First-principles data

MACE-MPA-0 (machine-learned potential) gives Co1 Mn1 Rh6 (P$\bar{6}$m2) a ΔE$_f$ of -0.03 eV/atom.
PBE+D3+SOC predicts that MgGeN2 (R-3m) (+1.6% uniaxial strain along [0001], other dimensions held) has a computed direct band gap of 2.510 eV. When MgGeN2 (Pna21) is measured, the band gap is 4.28 eV (film, optical transmittance).
PBEsol predicts that In1 N6 Sc5 (R32) has a conduction-band effective mass of 0.52 mₑ.
PBEsol predicts that B4PN3 (P-43m) has a volume of 7.3 Å³ per atom.
MACE-MPA-0 (machine-learned potential) gives a sheet of Hf1 S5 Se1 Sn2 (+1.5% biaxial strain in its plane) an E(ε) − E(0) of 4.629 meV/atom and an average in-plane stress (tensile positive) of 1.180 N/m.
PBE0@PBE predicts that Ga1 In1 O6 Y2 (P$\bar{6}$m2) (+2% uniaxial strain along [11-20], other dimensions held) has a computed bandgap energy of 4.57 eV.
PBE gives Ge1 In2 Zn1 (Cmcm) a mass density of 6.589 g cm⁻³, an average nearest-neighbor distance of 2.773 Å, a cell parameter a of 9.771 Å and a c-axis length of 5.708 Å.
HSE06@PBE predicts that ordered In$_{0.75}$Al$_{0.25}$P (Amm2) has a computed direct band gap of 1.634 eV. Experiment gives In0.75Al0.25P (alloy, P63mc) a band gap of 2.05 eV (nanostructure, 300 K, cathodoluminescence).
r2SCAN predicts that MgCu3Ni4O8 (R-3m) has a magnetization M of 0.31 Bohr magnetons per atom.
PBEsol predicts that ScInGaN3 (Cm) (-0.8% biaxial strain in the (100) plane) has a computed bandgap energy of 1.38 eV.
PBE predicts that ordered Hg$_{0.5}$Cd$_{0.5}$Te (P$\bar{4}$m2) has a ΔE$_f$ of -0.31 eV/atom.
PBEsol predicts that Cl6 Cu1 K2 La1 (Fm$\bar{3}$m) (at 6 GPa) has a computed direct band gap of 2.671 eV.
PET-MAD-S 1.6 (machine-learned potential) gives AuCu3-type ThSn$_3$ (-1% biaxial strain in the (001) plane) (remark: without LO-TO splitting) a highest optical phonon frequency at Γ of 140 cm⁻¹.
rigid-ion Morse (force field) predicts that ordered Zr$_{0.5}$Ti$_{0.5}$O$_2$ (I$\bar{4}$m2) (+2% biaxial strain in the (001) plane) has a volume of 13.2 Å³ per atom.
PBE gives NbZr3O8 (I4/mmm) a volume of 11.0 Å³ per atom.
SevenNet-l3i5 (machine-learned potential) predicts that PbGe9 (Imm2) has a volume of 25.4 Å³ per atom.